First-principles data

Formula & Symmetry & Case & Theory & Remark & Result & experiment \\
\hline
CdZn2S3 & P3m1 & Ga substituting for Cd (site 2 of 2), 1 in 6 & PBEsol & doubtful & lattice constant c 19.33 Å; mean distance from the doped site to its 4 nearest neighbours 2.389 Å & - \\
Ta$_{3}$W$_{5}$ & #47 & - & r2SCAN & - & density of states within about 0.4 eV of the Fermi level 0.556 states/eV per atom & - \\
Ti$_{2}$ZrNbGe$_{2}$Si$_{6}$ & #21 & - & PBE & doubtful: it includes the strain energy of another functional's geometry & formation energy -0.49 eV/atom & - \\
Ga4AlN5 & I-4 & - & HSE06@PBE & - & theoretical smallest direct gap 3.513 eV & Al0.2Ga0.8N (alloy, P63mc): band gap 3.81 eV (film, photoluminescence peak) \\
Sc$_{2}$AlIn$_{2}$GaN$_{6}$ & #5 & - & LDA & - & volume 10.7 Å³/atom & - \\
Au & Im-3m & - & PET-OMat-S (machine-learned potential) & - & volume 18.0 Å³/atom & Au (Fm-3m): volume 16.88 Å³/atom (293 K, diffraction) \\
InGa$_{2}$Sb$_{3}$ & #156 & neutral Ga on the In site (GaIn), relative to the pure elements, supercell of 24 atoms & MACE-MPA-0 (machine-learned potential) & - & formation energy -0.14 eV & - \\
Ba$_{2}$N (dibarium nitride) & #166 & (11-20) surface, thickness t = 8.1 Å & r2SCAN+D3(BJ)+SOC & - & density of states within about 0.2 eV of the Fermi level 0.378 states/eV per atom & - \\
(110)-oriented IrMn surface & #123 & thickness t = 9.2 Å & LDA & doubtful & mean distance to the nearest neighbour 2.563 Å; distance between the film's outermost nuclei 7.663 Å; shortest distance between two atoms 2.551 Å & - \\
Sn$_{3}$PtSe$_{8}$ & #10 & neutral Li interstitial ($\mathrm{Li_{i}}$), relative to the pure elements, supercell of 24 atoms & PET-MAD-S 1.6 (machine-learned potential) & doubtful: it includes the strain energy of another functional's geometry & formation energy -1.74 eV & - \\
BaCr2As2 & I4/mmm & (101) surface, 3.8 Å film & MACE-MPA-0 (machine-learned potential) & not the ground state & surface energy 0.94 J/m2 & - \\
Ca$_{2}$AgZn & #38 & - & PET-MAD-S 1.6 (machine-learned potential) & - & bulk modulus 36 GPa & - \\
(110)-oriented TiRuO$_{4}$ surface & #109 & thickness t = 9.3 Å & MACE-MPA-0 (machine-learned potential) & - & surface energy 0.92 J/m2 & - \\
(001)-oriented W$_{2}$MoSi$_{6}$ surface & #21 & thickness t = 13.2 Å & PET-OMat-S (machine-learned potential) & - & surface energy 1.65 J/m2 & - \\
L12 NbCo$_{3}$ & - & neutral Co on the Nb site (CoNb), 32-atom supercell & PBE & doubtful & density of states within about 0.4 eV of the Fermi level 0.973 states/eV per atom; spin polarisation near the Fermi level -37.31 % & - \\
CuO (copper monoxide) & #131 & neutral Cu vacancy (VCu), 32-atom supercell & PBEsol & - & mean outward shift of the defect site's first shell of neighbours 0.173 Å; largest shift of a host atom 0.177 Å & - \\
NaLi2Cu3Cl6 & P31m & - & HSE06 & doubtful: it includes the strain energy of another functional's geometry & energy of mixing from LiCuCl2 and NaCuCl2 in the P3m1 structure -7.194 meV/atom & - \\
(100)-oriented KNa$_{2}$AsO$_{4}$ surface & #121 & thickness t = 11.5 Å & LDA & - & ionization potential 6.27 eV & - \\
orthorhombic perovskite potassium metaniobate & - & neutral H interstitial ($\mathrm{H_{i}}$), 30-atom supercell & r2SCAN+rVV10 & - & theoretical widest gap near the Fermi level 2.116 eV; theoretical gap between filled and empty levels 0.000 eV & - \\
NbSSe & - & Ta replacing Nb (TaNb) in a sheet, +1% in-plane biaxial strain, 8.33% Ta doping & PBE & doubtful & work function 5.66 eV & - \\
In2AlAs3 & P3m1 & (11-20) surface, 6.4 Å film & HSEsol & - & theoretical band gap 1.05 eV & - \\
Nb$_{3}$CN$_{2}$ & #155 & neutral C vacancy (VC), relative to the pure elements, supercell of 24 atoms & PET-OMat-S (machine-learned potential) & - & formation energy 1.98 eV & - \\
ThSiO$_{4}$ (thorium(IV) silicate) & #141 & - & PBEsol & - & theoretical widest gap near the Fermi level 4.981 eV; theoretical gap between filled and empty levels 4.981 eV & - \\
α-cristobalite SiO2 & P41212 & - & PBE & doubtful: it includes the strain energy of another functional's geometry & formation energy -2.77 eV/atom & formation enthalpy -908.3 kJ/mol, or -3.138 eV/atom (298 K) \\
ordered W$_{0.75}$Mo$_{0.25}$Si$_{2}$ & #10 & Nb replacing W (NbW) (site 1 of 2), on 1 of 6 sublattice sites & PBEsol & - & lattice constant a 4.538 Å; lattice constant b 4.532 Å; lattice constant c 7.853 Å; mean distance from the doped site to its 10 nearest neighbours 2.623 Å; change in volume per atom 0.912 % & - \\
(110)-oriented Fe$_{2}$CoAg surface & #47 & thickness t = 8.6 Å & PBEsol & doubtful: it includes the strain energy of another functional's geometry & surface energy 1.88 J/m2 & - \\
CoFe & - & slab model of the (100) surface, ca. 8 Å thick, outermost iron exchanged for platinum & PBE & - & theoretical band gap 0.00 eV & - \\
W$_{2}$Mo$_{2}$SeTe$_{7}$ & #6 & Bi replacing Te (BiTe) (site 5 of 7), on 1 of 14 sublattice sites & r2SCAN+D3(BJ) & - & substitution energy 1.14 eV & - \\
TaTiSi$_{2}$ & #26 & - & PBEsol & - & volume 14.7 Å³/atom & - \\
Ag$_{5}$CuSn$_{2}$ & #25 & neutral Ag vacancy (VAg) (site 1 of 3), relative to the pure elements, supercell of 32 atoms & SevenNet-l3i5 (machine-learned potential) & - & formation energy 0.22 eV & - \\
CdAl$_{2}$SO$_{3}$ & #166 & - & MACE-MPA-0 (machine-learned potential) & - & formation energy -2.03 eV/atom & - \\
(100)-oriented Fe$_{2}$ZrSi$_{2}$ surface & #139 & thickness t = 5.7 Å & LDA & doubtful & work function 4.86 eV & - \\